Simulation summary

Q: What does HSE06@PBE give for Li2TaNbO6 (11-20) (space group R-3, no. 148) (7.7-Å-thick slab)?
A: The calculated bandgap energy is 4.71 eV.

Q: What does PBEsol give for a neutral Ge self-interstitial in Sn2SiGe3 (space group P3m1, no. 156) (supercell size: 24 atoms)?
A: The near-Fermi-level density of states (DOS, window half-width ≈ 0.4 eV) is 0.223 states/eV per atom.

Task: estimate the PBEsol result for a neutral Si antisite on the Cd site in CdZnSiO4 (space group I212121, no. 24) (supercell size: 28 atoms).
Answer: mean outward displacement of first-shell atoms from the defect site -0.400 Å and largest atomic shift in the host crystal 0.608 Å

Q: What does revPBE+D3 give for a sheet of Sb4S3Te3 (space group Cm) (1 layer) (remark: doubtful: it includes the strain energy of another functional's geometry)?
A: The formation energy from the elements is -0.10 eV atom⁻¹.

Q: What does PBEsol give for a neutral Pb self-interstitial in tetragonal PbTiO3 (space group P4mm, no. 99) (supercell size: 30 atoms)?
A: The largest atomic shift in the host crystal is 1.020 Å.

Task: estimate the PBE+D3 result for Ge3Si2C (100) (space group Imm2, no. 44) (7.2-Å-thick slab).
Answer: E_vac − E_F 4.77 eV

Task: estimate the PET-OMAD-S+D3(BJ) (machine-learned potential) result for In3Se2S (space group Cm, no. 8).
Answer: VRH shear modulus G 18.49 GPa, Hill-averaged Young's modulus 46.99 GPa and Poisson's ratio (Voigt–Reuss–Hill average) 0.271

Q: What does PBEsol give for substitutional Hg on the Li site in B1 LiH (1 in every 27 substituted)?
A: The length of lattice vector a is 4.042 Å, the average bond length at the dopant site (6 nearest neighbors) is 2.224 Å and the volumetric strain based on volume per atom is 4.451 %.

Experimentally, bulk SnS2 (P-3m1) has a smallest direct gap of 2.88 eV (optical measurement).
Q: What does HSE06@PBE give for a 2D sheet of 4H-SnS2 (1-layer-thick film)?
A: The calculated minimum vertical band gap is 2.661 eV.

Task: estimate the PBE result for D022 VAl3 (100) (9.4-Å-thick slab).
Answer: surface energy per unit area 1.90 J m-2

Task: estimate the HSE03 result for GeSb2Te4 (space group R3m, no. 160) (remark: doubtful: the step to a band edge, which was taken from another method's bands, may not hold here).
Answer: calculated bandgap energy 0.32 eV

Q: What does PW91 give for the (001) surface of Rh3Te4 (space group C2/m) (11.8 Å film)?
A: The E_vac − E_F is 4.76 eV.

Q: What does LDA give for a 2D sheet of Sb2Te3 (space group R-3m, no. 166) (1-layer-thick film)?
A: The reciprocal of the direction-averaged inverse hole effective mass is 0.194 m0.

Task: estimate the PBEsol result for a neutral Zr vacancy (site 2 of 2) in HfZr2TiSi8 (space group Cm, no. 8) (36-atom supercell, referenced to the pure elements).
Answer: formation energy 3.35 eV

Task: estimate the PBE result for the (001) surface of MgC2 (space group I4/mmm) (8.4 Å film).
Answer: calculated minimum vertical band gap 2.845 eV

When undoped LiInS2 (orthorhombic wurtzite-type (beta-NaFeO2 type), Pna21) is measured, the band gap is 3.72 eV (single crystal, 80 K, optical absorption edge).
Task: estimate the revPBE result for substitutional Sb on the S site in chalcopyrite LiInS2 (space group I-42d, no. 122) (Sb doping level: 25%).
Answer: calculated largest eigenvalue gap in the neighborhood of the Fermi level 0.839 eV and calculated energy gap between occupied and unoccupied states 0.168 eV